Calculations on macedonite (lead titanium oxide) (+4.5% (110) biaxial strain) with HSE06 yield a computed band gap of 3.18 eV.
With DD-RSH-CAM, we obtain for LiNbO3-type zinc metatitanate [R3c] ([1-100] axis strained uniaxially by +1.6%) a computed band gap of 5.80 eV. Measurements on unstrained ZnTiO3 (R-3) find a band gap of 3.06 eV.
Calculations on Al5As2Sb3 [R3m] with r2SCAN yield a computed band gap of 0.86 eV.
With HSE06, we obtain for NbVAu<sub>2</sub>Al<sub>2</sub> [C2/m] a computed band gap of 0.00 eV.
With PBEsol, we obtain for MnZn<sub>2</sub>CoSe<sub>4</sub> [P-42m] ([001] axis strained uniaxially by +1.5%) (remark: doubtful) a computed band gap of 0.00 eV.
With HISS, we obtain for Ga<sub>3</sub>SbNAs<sub>3</sub> [Pmm2] a computed band gap of 0.00 eV.
Calculations on Ba2AgCuBi2 [P-6m2] with PBEsol+D3(BJ) yield a computed band gap of 0.00 eV.
Calculations on NiSn [P6<sub>3</sub>/mmc] (+1.5% uniaxial deformation along [0001], cell otherwise fixed) with HSEsol yield a computed band gap of 0.00 eV.
With r2SCAN, we obtain for ScPtP [F-43m] (remark: doubtful) a computed band gap of 0.32 eV.
With AM05, we obtain for cubic calcium fluoride a computed band gap of 7.38 eV. Experiment gives it a band gap of 12.0 eV.
With HSE06, we obtain for B<sub>3</sub>N<sub>2</sub>As [I-4m2] (-3.6% uniaxial deformation along [001], cell otherwise fixed) a computed band gap of 1.82 eV.
Calculations on Ag<sub>2</sub>CuAsS<sub>4</sub> [I-4] with mTASK yield a computed band gap of 1.05 eV.
With HSE06, we obtain for Lu3Sc3TaO12 [R3] a computed band gap of 0.00 eV.
Calculations on CsNaSeF₆ [P312] (ε_biax = +1% in the (0001) plane) with TM yield a computed band gap of 4.45 eV.
With HISS, we obtain for Ca<sub>2</sub>CdSe<sub>3</sub> [Immm] a computed band gap of 1.45 eV.
Calculations on Cu<sub>7</sub>Co [Fm-3m] with HISS (remark: not the ground state) yield a computed band gap of 0.00 eV.
With LDA, we obtain for V2Al [Cmcm] a computed band gap of 0.00 eV.
With DD-r²SCANH+SOC, we obtain for Bi<sub>3</sub>GaSe<sub>6</sub> [R3m] (remark: doubtful: the k-points may have missed a band edge, or a crossing of bands) a computed band gap of 0.38 eV.
Calculations on Ba<sub>2</sub>CuIn [Fm-3m] with LDA yield a computed band gap of 0.00 eV.
Calculations on CuAl4 [R-3m] with HSE06 yield a computed band gap of 0.00 eV.
Calculations on Ti2Se [P4/nmm] (on the lattice of Zr2Se) with PBEsol yield a computed band gap of 0.00 eV.
With r2SCAN, we obtain for Sn<sub>2</sub>Ge<sub>4</sub>SiC [Fmm2] (+2.4% uniaxial deformation along [001], cell otherwise fixed) a computed band gap of 0.00 eV.
With LDA, we obtain for SrAcAlO<sub>4</sub> [I4mm] a computed band gap of 3.06 eV.
With r²SCAN+rVV10, we obtain for PtSnSeS2 [C2/m] (-2.25% biaxial strain in the (010) plane, other dimensions held) a computed band gap of 1.29 eV.